DFT results

LDA run on CsNa₂Bi (#59), pressure: 6 GPa finished: average volume per atom = 26.0 Å3/atom
r2SCAN+SOC run on AlIn₃P₃Sb (#6), under uniaxial strain of +1.2% in the [100] direction finished: average volume per atom = 26.5 Å3/atom
PBEsol run on scandium chloride (ScCl₃) (#221) finished: average volume per atom = 29.8 Å3/atom; vs observed: ScCl3 (R-3): volume = 26.11 Å³/atom (293 K, diffraction)
MACE-MPA-0 (machine-learned potential) run on PdNiAs (P-62m) finished: average volume per atom = 14.1 Å3/atom
HISS run on Si₂CN₄ (#41), under uniaxial strain of +1.2% in the [100] direction finished: average volume per atom = 13.1 Å3/atom
MACE-MPA-0 (machine-learned potential) run on Ca2Zn3 (Immm) finished: average volume per atom = 23.1 Å3/atom
r²SCAN run on Pb₄SiGe₃ (#160) finished: average volume per atom = 30.2 Å3/atom
HISS run on SrMn₂Sb₂ (#164), (0001) in-plane biaxial strain of -1% (remark: not the ground state; doubtful: it relaxed to a cell whose proportions differ from the given one's by over 8%) finished: average volume per atom = 29.3 Å3/atom